First-principles data

compound  space group  case  method  remark  result  expt.
cubic barium metatitanate  Pm-3m, No. 221  -  GGA-PBE  doubtful  directionally averaged hole effective mass (harmonic mean) 1.186 m0  -
rhombohedral GaAuSeTe  R3m, No. 160  -  vdW-DF-cx  -  average DOS within approximately ±0.2 eV of the Fermi level 0.190 states/eV per atom; average Fermi velocity 3.979 10⁵ m/s  -
cubic In4As3P  P-43m, No. 215  -  PET-OMat-S+D3(BJ) (machine-learned potential)  without LO-TO splitting  highest optical phonon frequency at Γ 294 cm^-1  -
monoclinic Mo4Se4TeS3  Cm, No. 8  +1% [100] uniaxial strain  PBE+D3(BJ)  -  lattice parameter a 26.36 Å; lattice parameter b 3.254 Å; c-axis lattice parameter 5.619 Å; mass density 6.521 g/cc; average nearest-neighbor distance 2.488 Å; shortest Se–neighbor distance in the first coordination shell 2.517 Å  -
orthorhombic cadmium germanium diarsenide (CdGeAs2)  Amm2, No. 38  -2% equibiaxial strain in (001)  GGA-PBE  -  calculated band gap E_g 0.00 eV  unstrained CdGeAs2 (I-42d): band gap = 0.57 eV
trigonal SnNb2Sr3O9  P-3m1, No. 164  -  GGA-PBEsol  -  mass density 5.975 g/cc; average nearest-neighbor distance 2.175 Å; lattice parameter a 5.725 Å; c-axis lattice parameter 6.965 Å; mean bond length between the Sn site and its 6 nearest neighbours 2.037 Å  -
tetragonal Sc2CuNaTe4  P4/mmm, No. 123  -  r²SCAN  -  lowest zone-center optical phonon frequency (negative if imaginary) -63.06 cm^-1  -
B-divanadium pentoxide  C2/c, No. 15  -  r²SCAN  -  mass density 4.236 g/cc; average nearest-neighbor distance 1.701 Å; lattice parameter a 11.88 Å; lattice parameter b 4.649 Å; c-axis lattice parameter 5.319 Å; angle between the a and c axes of the conventional cell 103.8 deg  a = 11.972, b = 4.702, c = 5.325 Å (powder, X-ray diffraction, on the paper's own axes); V2O5 (Pmmn): density = 3.357 g/cm³
epsilon-indium(II) selenide  P-6m2, No. 187  -  PBE+D3(BJ)  -  Voigt–Reuss–Hill shear modulus 14.43 GPa; Hill-averaged Young's modulus 36.69 GPa; C11 61.65 GPa; C12 22.35 GPa; C13 13.44 GPa  -
rhombohedral ScSbSe2Te  R3m, No. 160  -0.8% equibiaxial strain in (0001)  PBE+D3(BJ)  -  relative change in the (0001) interplanar spacing 0.537 %  -
Bi2MnTe4  -  two-dimensional (2D) nanosheet  GGA-PBEsol  -  lattice parameter a 4.257 Å; average nearest-neighbor distance 2.956 Å; vertical distance between the top and bottom atoms 10.78 Å  -
cubic ZrZnCe2O6  Fm-3m, No. 225  -  GGA-PBE  -  maximum local spin moment 0.982 μB  -